cesium lead bromide (CsPb2Br5) [I4/mcm], neutral V(Br) defect (4-fold site), 32-site supercell; LDA; average outward displacement of the defect's nearest neighbors: -0.031 Å; maximum host-atom displacement: 0.064 Å
Al4P3As [R3m], neutral Al-on-P antisite (site 1 of 3), 32-atom cell; HSEsol (remark: doubtful: the moment doesn't fit the electron count, so bands are partly filled on this k-mesh); theoretical gap between the highest occupied and lowest unoccupied levels: 0.000 eV; net magnetic moment of the simulation cell (spin only): 0.504 μ_B; largest local spin magnetic moment μ_spin: 0.052 μ_B
tantalum carbide (Ta2C) [R-3m], (10-11)-oriented surface, 13.2 Å thick film; r2SCAN+SOC (remark: doubtful: the cells may differ in a second way, such as a distortion that only some of them made, so their differences needn't come from the stated change); electronic DOS in a window of about ±0.2 eV centered on the Fermi energy: 0.382 states/eV per atom
calcium hydride (CaH2) [Fm-3m], (110)-oriented surface, 11.4 Å thick film; WC (remark: doubtful: it includes the strain energy of another functional's geometry); γ_surf: 0.63 J m⁻²
titanium tantalum sulfide (TiTaS2) [Imm2], (100)-oriented surface, 9.8 Å thick film; PBEsol; electronic DOS in a window of about ±0.2 eV centered on the Fermi energy: 0.918 states/eV per atom
CuAu-ordered In0.5Ga0.5Sb; PET-MAD-S 1.6+D3(BJ) (machine-learned potential); mean atomic volume: 31.4 Å³/atom
hafnium oxide (HfO2) [P-3m1]; LDA; mean atomic volume: 13.4 Å³/atom; vs lab value: HfO2 (P21/c): volume = 11.53 Å³/atom (diffraction)
LaTiSi2 [Pmc21]; PBE; E_form: -0.50 eV atom⁻¹
gallium selenide (Ga2Se3) [R-3c]; PBEsol; mean atomic volume: 21.3 Å³/atom; vs lab value: Ga2Se3 (Cc): volume = 24.56 Å³/atom (diffraction)
aluminum gallium oxide (AlGaO3) [R-3], (0001)-oriented surface, 17.7 Å thick film; LDA (remark: doubtful: it includes the strain energy of another functional's geometry); γ_surf: 1.31 J m⁻²
Ti-Nb-Ru compound TiNbRu2 [P4/mmm], (110)-oriented surface, 8.7 Å thick film; PBE; ⟨d_NN⟩: 2.632 Å; slab thickness between the outermost nuclei: 6.819 Å; minimum nearest-neighbour distance: 2.559 Å
cubic BaF2, La(Ba) defect, on 1 of 8 sublattice sites; PBE (remark: doubtful); net magnetic moment of the simulation cell (spin only): 0.111 μ_B; largest local spin magnetic moment μ_spin: 0.003 μ_B
diamond (C), (111)-oriented surface, slab thickness 18.6 Å, H-passivated; RPBE+D3; electron affinity (EA): 0.88 eV
lithium aluminum hydride (LiAlH4) [P-43m], (110)-oriented surface, 8.5 Å thick film; HSE06; theoretical band gap E_g: 4.86 eV
Mo3S4Se4W [Cm], neutral V(S) defect (site 3 of 4), 24-site supercell; HSE06@PBE; theoretical maximum gap around the Fermi energy: 0.783 eV; theoretical gap between the highest occupied and lowest unoccupied levels: 0.783 eV
yttrium scandium indium nitride (YScInN3) [I4mm], (110)-oriented surface, 9.3 Å thick film; PBEsol; γ_surf: 0.98 J m⁻²
Ge5Si [P2_1]; SCAN; mean atomic volume: 20.4 Å³/atom
nickel telluride (Ni3Te2) [P2_1/m], (010)-oriented surface, 3.7 Å thick film; PBEsol; γ_surf: 0.95 J m⁻²
MgGeTi2O6 [R3]; SCAN; directionally averaged hole effective mass (harmonic mean): 3.981 m_0
sapphire (Al2O3); PBE (remark: doubtful: it includes the strain energy of another functional's geometry); E_form: -2.93 eV atom⁻¹; vs lab value: formation enthalpy = -1675.7 kJ/mol (rhombohedral, 298 K)
Si-III, Al(Si) defect, on 1 of 32 sublattice sites; LDA (remark: doubtful: it includes the strain energy of another functional's geometry); substitution energy: 0.43 eV
InAl3Sb4 [Amm2], neutral Sb-on-Al antisite (site 2 of 2), 32-atom cell; HSE06@PBE; theoretical maximum gap around the Fermi energy: 0.364 eV; theoretical gap between the highest occupied and lowest unoccupied levels: 0.364 eV
lead fluoride (PbF2) [P4_12_12], (001)-oriented surface, 6.0 Å thick film; optB86b-vdW; E_vac − E_VBM: 6.15 eV
zirconium niobium carbide (ZrNbC2) [R-3m], neutral V(Nb) defect, 28-site supercell; PBEsol; electronic DOS in a window of about ±0.4 eV centered on the Fermi energy: 0.280 states/eV per atom
GeN4Si2 [P2_1/m], (010)-oriented surface, 4.5 Å thick film; PBE; ⟨d_NN⟩: 1.707 Å; slab thickness between the outermost nuclei: 3.667 Å; minimum nearest-neighbour distance: 1.619 Å
Ag-Cu-In compound AgCuIn4 [I422], neutral V(In) defect, 24-site supercell; r2SCAN; electronic DOS in a window of about ±0.4 eV centered on the Fermi energy: 0.396 states/eV per atom
wurtzite CdO [P6_3mc], (11-20)-oriented surface, 7.3 Å thick film; PBEsol; ⟨d_NN⟩: 2.133 Å; slab thickness between the outermost nuclei: 5.549 Å; minimum nearest-neighbour distance: 2.103 Å
Ti-Mo-Co compound TiMoCo [Ima2], (010)-oriented surface, 5.8 Å thick film; LDA; workfunction: 3.38 eV
VO2, (100) film, about 11 Å thick, with Se for the outermost O; vdW-DF-C09; magnetic moment per atom: 0.34 μB per atom
GeHfO4 [P2_1/m]; SCAN; electron effective mass: 0.50 m_0
ordered Ga0.4Al0.6Sb [Imm2], neutral Al(Sb) defect (next to 4 Al), 30-atom supercell, elemental reference states; SevenNet-0 (machine-learned potential); E_form: 1.51 eV
GeSe, Sb(Se) defect in a sheet, biaxial ε_∥ = -1%, doping level 1 in 16; PBE+D3(BJ); net magnetic moment of the simulation cell (spin only): 1 μ_B; largest local spin magnetic moment μ_spin: 0.596 μ_B